DFT results

When hexagonal ordered W0.5Mo0.5Co3 (space group P-6m2) is calculated with WC, the calculated Eg is 0.0 eV. When tetragonal Na2MgH4 (space group I4/mmm) is calculated with PBEsol (remark: doubtful; without LO-TO splitting), the highest optical phonon frequency at Γ is 1491 cm-1. We ran HSE06 on CsLaSeTe (space group R3m) and found that its atomic volume is 40 Å³ per atom. We ran HSE06 on trigonal NbW2MoS8 (space group P3m1) (+2.4% strain applied along the [1-100] axis) and found that its calculated Eg is 0.0 eV. When K4F3Br (space group Pmmm) is calculated with SCAN, the calculated Eg is 5.0 eV. We ran PBEsol+D3(BJ) on MgLi2SnS4 (space group I-42m) and found that its C33 is 47.83 GPa, its C44 is 20.06 GPa, its polycrystalline Poisson's ratio ν (Hill average) is 0.346, its longitudinal sound velocity vl (polycrystalline) is 4.771 km s⁻¹, its transverse sound velocity vt of the polycrystalline aggregate is 2.312 km s⁻¹ and its θD^el is 279.4 K. When tetragonal Sc5IrIn4 (space group P4/mmm) is calculated with PET-OMat-S (machine-learned potential), the formation enthalpy is -0.6 eV/atom. When Cu2GeS3 (space group Imm2) (+1.5% biaxial strain in the (100) plane) is calculated with HLE17, the calculated smallest valence-to-conduction band gap at the same k-point is 0.206 eV. In the lab, unstrained Cu2GeS3 (Cc) shows a band gap of 1.59 eV (exciton photoluminescence). We ran PBEsol on orthorhombic Ti2NbNi3Cu3Al3 (space group Imm2) (at p = 10 GPa) and found that its atomic volume is 12 Å³ per atom. We ran PET-OMat-S (machine-learned potential) on monoclinic AuInGeSe2S2 (space group C2) and found that its atomic volume is 26 Å³ per atom. When Rb3RhClF5 (space group Cm) is calculated with vdW-DF-cx, the formation enthalpy is -2.4 eV/atom. We ran r2SCAN on tetragonal LaMnNP (space group P4/nmm) (remark: doubtful) and found that its K0 is 160 GPa.